Simulation summary

Sc5Ge3 in P63/mcm, (0001) in-plane biaxial strain of +3%, no out-of-plane cell relaxation
functional: DFT-HSE06
calculated E_gap: 0.0 eV

TaCoAl in P-62m
functional: WC
calculated E_gap: 0.0 eV

Ba3SrMg4 in P4/mmm, uniaxially strained by +3% along [001], zero transverse strain
functional: DFT-r2SCAN
calculated E_gap: 0.0 eV

CdIn2Se4 in P-42m
functional: B3LYP
calculated E_gap: 1.9 eV
observed: band gap = 1.55 eV (α, indirect, photoconductivity)

Ti8NiHg3 in P4/mmm, constrained to the Ti8NiZn3 lattice
functional: HISS
calculated E_gap: 0.0 eV

Y4ZrN5 in I4/m
functional: DFT-HSE06
calculated E_gap: 0.0 eV

C8H10N2O3 in Cc, under 4 GPa
functional: HSE06+D3(BJ)
calculated E_gap: 3.3 eV

TaRh6Au2 in Immm
functional: DFT (LDA)
calculated E_gap: 0.0 eV

cubic Hf3N4 in I-43d, +3% equibiaxial strain in (110)
functional: QSGW
calculated E_gap: 2.0 eV
observed: unstrained Hf3N4 (I-43d): band gap = 1.8 eV (at an unstated temperature, by x-ray absorption and emission)

HfNb2Si3Ge3 in C2
functional: DFT-HSE06
calculated E_gap: 0.0 eV

CrFePt6 in P4/mmm, (110) in-plane biaxial strain of +1.6%, no out-of-plane cell relaxation
functional: DFT-PBEsol
calculated E_gap: 0.0 eV

Hf5N4 in I4/m, -2.4% equibiaxial strain in (110)
functional: DFT-PBEsol
calculated E_gap: 0.0 eV

C8H24N6NiO4 in P-1
functional: M08-SO
calculated E_gap: 7.4 eV

PbGe2Br6 in C2/m
functional: rVV10
remark: doubtful: the cells may differ in a second way, such as a distortion that only some of them made, so their differences needn't come from the stated change
calculated E_gap: 2.9 eV

SrCuSeF in P4/nmm, -1.5% equibiaxial strain in (001)
functional: RS-DDH
calculated E_gap: 2.7 eV
observed: SrCuSeF (P4/nmm): optical gap = 2.8 eV (at an unstated temperature, by optical transmission, on a film)

MgScGa6 in P4/mmm
functional: DFT-HSE06
calculated E_gap: 0.0 eV